Calculated properties

PbGe₃ in P-4m2, constrained to the SnGe₃ lattice
functional: LDA
bulk elastic modulus: 67 GPa

SiGe in R-3m, +1% biaxial strain in the (0001) plane
functional: PBE
strain energy: 2.415 meV/atom
⟨σ∥⟩ (tension positive): 1.746 GPa

silica in C2/c, biaxially strained by -0.8% in the (010) plane
functional: Tersoff (force field)
atomic volume: 15.8 Å³ per atom
observed: unstrained SiO2 (C2/c): volume 17.22 Å³/atom (diffraction)

TiRuO4 in Cmmm, -1.5% biaxial strain in the (100) plane
functional: PBE
atomic volume: 10.5 Å³ per atom

Cu₄Zn₄AsP₃ in P-43m
functional: SevenNet-0 (machine-learned potential)
enthalpy of formation: -0.08 eV/atom

GaAl₄P₅ in R3m
functional: PET-OMat-S+D3(BJ) (machine-learned potential)
enthalpy of formation: -0.54 eV/atom

AlB₃N₃P in Pmm2
functional: MACE-MPA-0+D3(BJ) (machine-learned potential)
remark: without LO-TO splitting
highest Γ-point phonon frequency: 1113 cm^-1

Hg in P6/mmm, +0.8% uniaxial strain along [0001]
functional: PBE
atomic volume: 29.7 Å³ per atom
observed: unstrained Hg (P21/c): volume 45.13 Å³/atom (diffraction)

CoPtAl₂ in P4/mmm, under biaxial strain of +2% in the (001) plane, other dimensions fixed
functional: PBE
remark: doubtful
strain energy: 11.62 meV/atom

PtNiGeSi in P4mm
functional: PBEsol
enthalpy of formation: -0.41 eV/atom

SnGe₂N₄ in Imma, biaxially strained by +2% in the (001) plane
functional: HSE06@PBE
calculated Eg: 1.52 eV

PtCo₃GeSi₃ in Pm
functional: PET-OMat-S (machine-learned potential)
enthalpy of formation: -0.49 eV/atom

MgMnSe2 in I41/amd
functional: PBE
calculated density: 4.810 g/cm^3
average nearest-neighbor distance: 2.723 Å
a-axis lattice constant: 7.733 Å
unit-cell edge length c: 10.96 Å
avg. NN distance at the Mg site (6 neighbors): 2.752 Å

Sr2HfRuO6 in I4/m, -2% biaxial strain in the (100) plane
functional: SevenNet-0 (machine-learned potential)
atomic volume: 13.0 Å³ per atom

TiTaCN in P4/mmm, constrained to the TiHfCN lattice
functional: PBEsol
N(E) within ~0.2 eV of EF: 0.366 states/eV per atom
mean Fermi speed: 7.597 10⁵ m/s

FeCu₂ in Fm-3m
functional: PET-OMat-S (machine-learned potential)
atomic volume: 14.4 Å³ per atom

Al₅N₂P₂As in I-4m2
functional: MACE-MPA-0 (machine-learned potential)
remark: doubtful: it relaxed to a cell whose proportions differ from the given one's by over 8%
C44: 59.21 GPa

SrSnHfZrO6 in R3m, -1% biaxial strain in the (0001) plane
functional: CHGNet 0.3.0 (machine-learned potential)
strain energy: 1.402 meV/atom
⟨σ∥⟩ (tension positive): -1.528 GPa

Ge2BiSbTeSe4 in Cm, -3.6% biaxial strain in the (100) plane, other dimensions held
functional: PET-OMat-S (machine-learned potential)
strain energy: 22.43 meV/atom
⟨σ∥⟩ (tension positive): -3.810 GPa

SbB₇N₈ in Amm2
functional: rev-vdW-DF2
remark: doubtful
N(E) within ~0.4 eV of EF: 0.175 states/eV per atom

MnI2, sheet
functional: MACE-MPA-0 (machine-learned potential)
remark: not the ground state
enthalpy of formation: -0.65 eV/atom

alpha-GeTe in R3m
functional: PW91
Debye temperature derived from elastic moduli: 217.1 K
observed: Debye temperature 205 K (trigonal, distorted NaCl, calorimetric, 3-D Debye fit to heat capacity, 50 K to room temperature)

Pt5S7Se3 in P3m1, P3m1 order with 20% unlike pairs
functional: PBE
calculated Eg: 0.00 eV

TaNbS5 in Cm
functional: PBEsol
calculated density: 4.168 g/cm^3
average nearest-neighbor distance: 2.271 Å
a-axis lattice constant: 14.61 Å
unit cell dimension b: 4.723 Å
unit-cell edge length c: 5.013 Å
β (conventional cell): 90.52 °

TiNb in R-3m
functional: PET-OMat-S (machine-learned potential)
atomic volume: 18.1 Å³ per atom

GaAl₂Sb₃ in I-4m2
functional: SevenNet-l3i5 (machine-learned potential)
lowest zone-centre optic mode frequency (negative when imaginary): 54.68 cm^-1

ScPb₂NbO₆ in Pmm2
functional: r2SCAN
atomic volume: 13.9 Å³ per atom

MoReSe₄ in P-6m2, 2 GPa
functional: optB88-vdW
calculated Eg: 0.00 eV

γ-TiCu in P4/nmm, 1.5 GPa
functional: PBE
ΔV/V: -1.113 %

Ge₃Si in P3m1
functional: PET-MAD-S 1.6 (machine-learned potential)
enthalpy of formation: 0.02 eV/atom

Ga₂B₂N₃As in Pmm2
functional: optB88-vdW
remark: doubtful: it includes the strain energy of another functional's geometry
enthalpy of formation: -0.14 eV/atom

Cu5Co3 in Im-3m
functional: LDA
N(E) within ~0.2 eV of EF: 1.030 states/eV per atom
DOS spin polarization near EF: -72.71 %
largest on-site spin moment: 1.162 μ_B